Calculations on UCoGa5 in P4/mmm (+3% uniaxial strain along [001]) with r²SCAN yield a volume of 17.0 Å^3/atom. When unstrained UCoGa5 (P4/mmm) is measured, the volume is 17.21 Å³/atom (diffraction).
Calculations on InGaAl5P7 in R3m with revPBE0 yield a volume of 21.4 Å^3/atom.
Calculations on neptunium monosulfide in Pm-3m with HSE yield a volume of 20.5 Å^3/atom.
Calculations on PdSn3 in Pmmn (-0.5% biaxial strain in the (001) plane) with r²SCAN yield a volume of 23.3 Å^3/atom. As measured, unstrained PdSn3 (Cmce) has a volume of 22.45 Å³/atom (diffraction).
With optB86b-vdW, we obtain for TaNb3Co2Si4 in C2 a volume of 14.1 Å^3/atom.
Calculations on ZrTaSiSn in P3m1 with PET-MAD-S 1.6 (machine-learned potential) yield a volume of 20.5 Å^3/atom.
Calculations on La2Y3LuO9 in P3m1 (-1.6% biaxial strain in the (10-10) plane) with GGA-PBEsol yield a volume of 13.9 Å^3/atom.
With r²SCAN, we obtain for ScO2 in C2/m (+2.4% biaxial strain in the (001) plane) a volume of 10.8 Å^3/atom.
Calculations on MgAg5Al4 in P4/mmm with DFT-LDA (remark: doubtful: it relaxed to a cell whose proportions differ from the given one's by over 8%) yield a volume of 15.8 Å^3/atom.
Calculations on CuAlTe2 in Pm with r2SCAN+D3(BJ) yield a volume of 26.1 Å^3/atom.
Calculations on Rb2SnBrI3 in I4mm with PET-OMat-S (machine-learned potential) yield a volume of 50.9 Å^3/atom.
With HSE, we obtain for Hf5TaAg2 in P-4m2 (-2.4% uniaxial strain along [001]) a volume of 20.0 Å^3/atom.
Calculations on RbVN2 in Fd-3m with GGA-PBEsol yield a volume of 17.4 Å^3/atom.
With r²SCAN, we obtain for ZrMnRhGe in F-43m a volume of 14.6 Å^3/atom.
With GGA-PBEsol, we obtain for TaNiSi3 in Cmmm a volume of 14.0 Å^3/atom.
Calculations on Hf3NiO in Cmcm with r²SCAN yield a volume of 15.4 Å^3/atom.
Calculations on K6AsBi in P-6m2 with WC yield a volume of 40.3 Å^3/atom.
Calculations on C2MgN2Se2 in P21/c with r2SCAN+D3(BJ) yield a volume of 19.3 Å^3/atom.
With r²SCAN, we obtain for Mg5HgS4Se2 in P3m1 (-3% biaxial strain in the (11-20) plane) a volume of 23.7 Å^3/atom.
Calculations on ordered Hf0.5Zr0.5Mo2O8 in C2 with SevenNet-0 (machine-learned potential) yield a volume of 13.6 Å^3/atom.
Calculations on Fe8Al in I4/mmm with r²SCAN (remark: doubtful) yield a volume of 11.9 Å^3/atom.
With r²SCAN, we obtain for lanthanum lutetium oxide in Imma a volume of 14.8 Å^3/atom.
Calculations on AuSi4 in Ccce with optB88-vdW yield a volume of 16.9 Å^3/atom.
With GGA-PBEsol, we obtain for Ta3Ir3Ge2Si in P-62m a volume of 15.1 Å^3/atom.